{"compound": "hexagonal trisodium phosphide", "space_group": "No. 194", "method": "PET-OMat-S (machine-learned potential)", "volume [Å³ per atom]": 24, "experimental value": "volume = 23.32 Å³/atom (165 K, diffraction)"}
{"compound": "Na2TaNbO6", "space_group": "R-3", "method": "MACE-MPA-0+D3(BJ) (machine-learned potential)", "volume [Å³ per atom]": 12}
{"compound": "CdZn5S6", "space_group": "No. 156", "method": "Stillinger-Weber (force field)", "volume [Å³ per atom]": 21}
{"compound": "Li2VNbO6", "space_group": "No. 225", "method": "DFT (r2SCAN)", "volume [Å³ per atom]": 11}
{"compound": "HfSi2Ge3", "space_group": "No. 8", "method": "PET-OMAD-S (machine-learned potential)", "volume [Å³ per atom]": 20}
{"compound": "ZrSnSi2O8", "space_group": "No. 71", "system": "biaxially strained by -1.5% in the (001) plane", "method": "rigid-ion Morse (force field)", "volume [Å³ per atom]": 10}
{"compound": "HfZrSi2O8", "space_group": "I-4m2", "system": "-1.5% biaxial strain in the (001) plane", "method": "MACE-MPA-0 (machine-learned potential)", "volume [Å³ per atom]": 11}
{"compound": "ordered Ge0.4Si0.6", "space_group": "No. 8", "system": "at 1 GPa", "method": "GFN1-xTB (tight binding)", "volume [Å³ per atom]": 23}
{"compound": "PdIrGeSi", "space_group": "Pmn21", "method": "PET-OMat-S (machine-learned potential)", "volume [Å³ per atom]": 16}
{"compound": "CoNiIn", "space_group": "P3m1", "system": "+1% biaxial strain in the (0001) plane", "method": "SevenNet-l3i5 (machine-learned potential)", "volume [Å³ per atom]": 14}
{"compound": "epsilon-titanium dihydride", "method": "SevenNet-0 (machine-learned potential)", "remark": "doubtful: it relaxed to a cell whose proportions differ from the given one's by over 8%", "volume [Å³ per atom]": 7, "experimental value": "volume = 7.25 Å³/atom (diffraction)"}
{"compound": "Ti4RuNi3Si4", "space_group": "No. 6", "method": "MACE-MPA-0 (machine-learned potential)", "volume [Å³ per atom]": 14}